{"compound": "TaSe2", "space_group": "R-3m", "method": "rVV10", "average volume per atom [Å³ per atom]": 23.2, "experiment": "TaSe2 (P63/mmc): volume 21.75 Å³/atom (diffraction)"}
{"compound": "triclinic MnLiNaIBr3", "space_group": "P1", "method": "PBEsol", "average volume per atom [Å³ per atom]": 32.4}
{"compound": "HfNbAg2Ge4", "space_group": "Imma", "method": "PBEsol", "average volume per atom [Å³ per atom]": 16.8}
{"compound": "orthorhombic Pd4Co2Fe2AsP3", "space_group": "Fmm2", "method": "HSE06", "average volume per atom [Å³ per atom]": 12.6}
{"compound": "CoAl", "space_group": "P213", "method": "PBEsol", "average volume per atom [Å³ per atom]": 11.7}
{"compound": "NiPd5Si3", "space_group": "Amm2", "method": "HSEsol", "average volume per atom [Å³ per atom]": 13.2}
{"compound": "cubic ordered K1.25Li0.75O", "space_group": "P-43m", "method": "MACE-MPA-0 (machine-learned potential)", "average volume per atom [Å³ per atom]": 18.5}
{"compound": "orthorhombic Na2LiBa3SbBi2", "space_group": "Amm2", "method": "vdW-DF-cx", "average volume per atom [Å³ per atom]": 34.3}
{"compound": "trigonal Al2C", "space_group": "P-3m1", "method": "PET-OMat-S (machine-learned potential)", "average volume per atom [Å³ per atom]": 12.3}
{"compound": "ZrNbSb", "space_group": "I4/mmm", "method": "r2SCAN", "average volume per atom [Å³ per atom]": 21.2}
{"compound": "tetragonal CaRbCl3", "space_group": "P4/mbm", "method": "PET-MAD-S 1.6 (machine-learned potential)", "average volume per atom [Å³ per atom]": 30.3}
{"compound": "LaPd3RhHg", "space_group": "R3m", "method": "BEEF-vdW", "average volume per atom [Å³ per atom]": 19.4}